Ca6SnSiO2 (space group P4/mmm) by SOGGA11 → electron band mass 0.10 m0
chlorine (space group I4/m) by PET-MAD-S 1.6+D3(BJ) (machine-learned potential) → mean atomic volume 29.6 Å³/atom [experiment: Cl (Cmce): volume = 27.53 Å³/atom (22 K, diffraction)]
CaBi2SiO6 (space group R3) by DD-r2SCANH → theoretical band gap 4.41 eV
Sr6TaO8 (space group Fm-3m), -3% (001) biaxial strain by HSE → density of states N(E) averaged over approximately E_F ± 0.4 eV 0.271 states/eV per atom
copper cadmium tin sulfide (space group I-42m), lattice fixed to that of Cu2MnSnS4 by GGA-PBEsol → average nearest-neighbour interatomic distance 2.289 Å, average nearest-neighbor distance at the 4-coordinate Cd site 2.479 Å
FePd2Ni (space group P2/m), at 8 GPa by LDA → magnetization M 1.06 μB per atom
GaSe (space group P63/mmc) by HSE → density of states N(E) averaged over approximately E_F ± 0.2 eV 0.270 states/eV per atom, ⟨v_F⟩ 7.157 10⁵ m/s
Np2Rh2Al (space group P4/mbm) by PET-OMat-S (machine-learned potential) → enthalpy of formation -0.35 eV/atom
Sn3Zr2SSe9 (space group P3m1), +1.5% axial strain in the [11-20] direction by HSE06+D3 → mean atomic volume 26.2 Å³/atom
CaInAlSe4 (space group I-4), +1% biaxial strain in the (100) plane by r²SCAN → theoretical band gap 2.81 eV
AgIn5 (space group Cmmm), -0.8% biaxial strain in the (100) plane by vdW-DF-cx → density of states N(E) averaged over approximately E_F ± 0.2 eV 0.432 states/eV per atom
Sb2STe2 (space group P2/m), +2% strain along [010], no Poisson relaxation by rev-vdW-DF2 → strain energy E_s 2.703 meV atom⁻¹, applied uniaxial stress (σ > 0 for tension) 1.453 GPa